First-principles data

formula; space group; system; measured; theory; remark; result
Ta2Ru3; I4/mmm; -; -; rMS-RPBEl; -; electronic density of states near the Fermi level (within about 0.2 eV) 0.633 states/eV per atom
Sb2Se2Te; C2/m, monoclinic; -; Sb2Se2Te (R3m): volume = 28.79 Å³/atom (diffraction); rev-vdW-DF2; -; atomic volume 28.8 Å3/atom
In3Au3PdSn2; P3m1, trigonal; Sb-on-Sn substitution (Sb_Sn) (10-fold site), 1 in every 8 substituted; -; r2SCAN+SOC; -; electronic density of states near the Fermi level (within about 0.4 eV) 0.350 states/eV per atom
double perovskite Cs2NaSbCl6; Fm-3m; neutral Cl vacancy, 40-atom cell, from the pure elements; -; DFT (LDA); doubtful: it includes the strain energy of another functional's geometry; ΔEf 3.28 eV
ScNiAl; P31m, trigonal; Ge-on-Al substitution (Ge_Al), 1 in every 9 substituted; -; DFT (r2SCAN); -; electronic density of states near the Fermi level (within about 0.4 eV) 0.625 states/eV per atom
TlBr2I; C2/m, monoclinic; Se-on-Br substitution (Se_Br), 1 in every 16 substituted; -; PBEsol+SOC; doubtful: the moment doesn't fit the electron count, so bands are partly filled on this k-mesh; "total spin magnetic moment of the cell 0.594 μB; maximum spin magnetic moment on a single atom 0.188 μB; largest orbital moment magnitude on any atom 0.008 μB"
(1 1 0)-oriented PtSi2 surface; Pnnm, orthorhombic; thickness t = 12.3 Å; -; r2SCAN+SOC; -; electronic density of states near the Fermi level (within about 0.2 eV) 0.289 states/eV per atom
RbErO2; R-3m; -; -; HISS; -; net magnetic moment μ 0.75 μB/atom
In2Ga4Te3Se3; Cm; -; -; MACE-MPA-0+D3(BJ) (machine-learned potential); without LO-TO splitting; highest-frequency Γ mode without LO–TO splitting 248 cm^-1
Hf4SnS3Se7; P3m1; In substituting for Hf (site 2 of 4), 1 in 12; -; HSE06+D3(BJ); doubtful: a missing or small moment may come from starting with too little spin, or none; "calculated largest Eg near the Fermi energy 1.004 eV; calculated E_LUMO − E_HOMO 0.000 eV; total spin magnetic moment of the cell 0.002 μB; maximum spin magnetic moment on a single atom 0.002 μB"
H4MnAs3NS6; R3, rhombohedral; C-on-N substitution (C_N), 1 in every 4 substituted; -; PBEsol+DMFT; -; "highest long-lived on-site d-electron moment in the paramagnetic (PM) phase 4.793 μB; largest equal-time local magnetic moment of any d shell 4.815 μB"
Sb2WO6; C2/m; -; Sb2WO6 (tungstibite, P21212): density = 6.9 g/cm³ (single crystal); DFT (PBEsol); -; "mass per unit volume 7.040 g/cc; nearest-neighbor distance averaged over all atoms 1.962 Å; lattice parameter a 16.53 Å; lattice parameter b 3.713 Å; lattice parameter c 8.268 Å; interaxial angle β in the conventional cell 103.4 deg"
(0 1 0)-oriented TiVO4 surface; Imm2, orthorhombic; thickness t = 9.4 Å; -; HSEsol; -; calculated band gap 1.31 eV
CaInGaF6; P312, trigonal; Mg-on-In substitution (Mg_In), 25% Mg doping; -; DFT (PBEsol); -; "average nearest-neighbor distance at the 6-coordinate dopant site 2.053 Å; relative change in volume per atom -6.137 %"
HfCo2B2; I4/mmm; (100) surface, 6.8 Å film; -; SevenNet-0 (machine-learned potential); -; E_surf 2.56 J/m2
Sc2CoGa; Fm-3m, cubic; -; -; hybrid DFT (HSE06); not the ground state; "electronic density of states near the Fermi level (within about 0.2 eV) 0.355 states/eV per atom; spin polarization near EF 4.45 %"
LaCrP2O8; P-3, trigonal; neutral antisite Cr on the P sublattice (Cr_P), 36-atom supercell, referenced to the pure elements; -; r2SCAN+rVV10; doubtful: the run may have ended in a false, metastable or unconverged electronic or spin state; ΔEf 3.02 eV
(0 1 0)-oriented Ba2Se3 surface; Cmc2_1, orthorhombic; thickness t = 4.4 Å; -; HSE12; doubtful: it includes the strain energy of another functional's geometry; E_surf 0.17 J/m2
BaPdAg2; R-3m; (11-20) surface, 6.9 Å film; -; hybrid DFT (HSE06); -; vacuum work function 3.30 eV
MgRhZn; I4/mmm; (001) surface, 6.8 Å film; -; hybrid DFT (HSE06); -; calculated band gap 0.00 eV
wolframite-type GaTaO4; P2/c; -; -; DFT (PBEsol); -; conduction-band effective mass 0.90 m_0
PbSnRu2O6; R3, rhombohedral; neutral Ru vacancy defect (Vac_Ru) (site 2 of 2), periodic cell with 30 atoms; -; DFT (r2SCAN); -; "electronic density of states near the Fermi level (within about 0.4 eV) 0.345 states/eV per atom; spin polarization near EF -68.94 %; total spin magnetic moment of the cell 7.937 μB; maximum spin magnetic moment on a single atom 1.129 μB"
magnesium silicide; Pnma, orthorhombic; Ag-on-Mg substitution (Ag_Mg) (12-fold site), 1 in every 16 substituted; -; DFT (LDA); doubtful: it includes the strain energy of another functional's geometry; substitution energy -0.07 eV
(1 1 0)-oriented ScPdCuSn surface; F-43m, cubic; thickness t = 6.8 Å; -; hybrid DFT (HSE06); doubtful: it includes the strain energy of another functional's geometry; E_surf 1.29 J/m2